DFT results

* tetragonal Au4Cu intermetallic (I4/mmm, No. 139): MACE-MPA-0 (machine-learned potential) formation energy -0.02 eV per atom
* triclinic C24H20ClNO2S2 (P-1, No. 2): mTASK (remark: doubtful) mean electron effective mass 5.81 electron masses
* monoclinic Fe3Ir5 intermetallic (P2/m, No. 10): HSE density of states within about 0.4 eV of the Fermi level 0.523 states/eV per atom, largest spin moment on one atom 3.526 μB
* tetragonal YGaSiGe (P4/mmm, No. 123): HISS+SOC (remark: doubtful: the k-mesh, or the interpolation on it, may be too coarse) density of states within about 0.2 eV of the Fermi level 0.368 states/eV per atom
* rhombohedral Sr2CaLaNi8 intermetallic (R3m, No. 160), P = 8 GPa: MACE-MPA-0 (machine-learned potential) volume 15.4 Å³ per atom
* B4P3Bi (I-42m): GGA-PBEsol hole mass (harmonic mean over directions) 0.266 m_e, shear modulus (Hill average) 128.3 GPa, Young's modulus (Hill average) 296.7 GPa, elastic constant C11 279.9 GPa, elastic constant C12 73.69 GPa
* Pb2AgCuS2F2 (P-4m2): B1WC calculated smallest direct gap 2.595 eV, median energy of the optical transitions 5.793 eV
* tetragonal VCo6Ge (vanadium cobalt germanide) (P4/mmm, No. 123), (001)-plane biaxial strain: -1%: TASK (remark: doubtful) density of states within about 0.2 eV of the Fermi level 1.077 states/eV per atom, spin polarisation near the Fermi level -66.72 %, largest spin moment on one atom 1.703 μB
* rhombohedral In5AsSb4 (R3m, No. 160), (0001)-plane biaxial strain: +3%: GGA-PBEsol density of states within about 0.2 eV of the Fermi level 0.075 states/eV per atom, energy relative to the unstrained cell 15.95 meV/atom, mean in-plane stress, positive in tension 2.442 GPa
* tetragonal URh5Al2 intermetallic (I4/mmm, No. 139): DFT-LDA volume 14.1 Å³ per atom
* rhombohedral CuGaSi2O6 (R3, No. 146), P = 10 GPa: B3PW91 calculated smallest direct gap 3.337 eV
* trigonal Ga7AlSe5S3 (P3m1, No. 156), P = 1 GPa: HSE06+D3 change in volume -4.055 %
* triclinic C5H7N11O6 (P-1, No. 2), P = 2 GPa: DD-r2SCANH calculated smallest direct gap 4.258 eV
* monoclinic WTiV2O8 (tungsten titanium vanadium oxide) (Cm, No. 8): HSE net magnetic moment 0.33 μB per atom
* monoclinic thiourea (P21/c, No. 14), P = 2 GPa: HISS mean electron effective mass 0.85 electron masses
* In2Ga2BAs5 (Imm2), Imm2 order with 20% unlike pairs: HSE volume 22.9 Å³ per atom
* orthorhombic Ca2Pt2Zn intermetallic (Immm, No. 71): GGA-PBEsol density of states within about 0.2 eV of the Fermi level 0.400 states/eV per atom, shear modulus (Hill average) 38.24 GPa, Young's modulus (Hill average) 100.3 GPa, Poisson's ratio (Hill average) 0.312, longitudinal speed of sound in a polycrystal 4.007 km/s, transverse speed of sound in a polycrystal 2.095 km/s
* BiOF (R-3m): PET-OMat-S+D3(BJ) (machine-learned potential) volume 15.4 Å³ per atom [experiment: BiOF (P4/nmm): volume 14.57 Å³/atom (diffraction)]
* monoclinic HfSn3TeS7 (Pm, No. 6): HSE06+D3(BJ) calculated band gap 0.00 eV
* orthorhombic Mn3Zn11 intermetallic (Immm, No. 71), (001)-plane biaxial strain: -3%: GGA-PBEsol (remark: doubtful) energy relative to the unstrained cell 16.79 meV/atom
* rhombohedral C6H18Cr2N12 (R-3, No. 148), P = 4 GPa: rVV10 mean electron effective mass 3.38 electron masses
* Ta2IrCo3Ni2 (Cmmm): GGA-PBEsol bulk modulus 272 GPa
* InB3P3As (Cm), +0.5% biaxial strain in the (001) plane: GFN1-xTB (tight binding) density of states within about 0.2 eV of the Fermi level 0.032 states/eV per atom
* monoclinic Ga2TeSe4 (C2/m, No. 12): DD-RSH-CAM calculated band gap 2.01 eV
* trigonal technetium hexafluoride (P-31m, No. 162): r2SCAN+D3(BJ) density of states within about 0.2 eV of the Fermi level 1.678 states/eV per atom
* cubic LiZrRhSn intermetallic (F-43m, No. 216): DFT-LDA lowest optical phonon at the zone centre (negative if imaginary) 174.9 cm⁻¹
* monoclinic Sr3Mg2Bi4 intermetallic (C2/m, No. 12): MACE-MPA-0 (machine-learned potential) (remark: without LO-TO splitting) highest zone-center phonon frequency 215 cm⁻¹
* tetragonal UCuP2 (uranium copper phosphide) (I4/mmm, No. 139): HSE density of states within about 0.2 eV of the Fermi level 0.275 states/eV per atom, spin polarisation near the Fermi level 38.49 %, largest spin moment on one atom 1.878 μB
* trigonal PbMnWO6 (lead manganese tungsten oxide) (P312, No. 149), ↑↓↑↓ spin order: GGA-PBEsol mean distance to the nearest neighbour 1.966 Å
* tetragonal ScFe2Ga4 intermetallic (I4/mmm, No. 139), P = 8 GPa: GGA-PBEsol net magnetic moment 0.45 μB per atom
* rhombohedral InGa3P2As2 (R3m, No. 160), P = 8 GPa: GGA-PBEsol hole mass (harmonic mean over directions) 0.188 m_e, shear modulus (Hill average) 41.62 GPa, Young's modulus (Hill average) 110.3 GPa, elastic constant C11 167.7 GPa, elastic constant C12 74.42 GPa
* monoclinic PdTa2Te5Se (Cm, No. 8): OFR2 density of states within about 0.2 eV of the Fermi level 0.226 states/eV per atom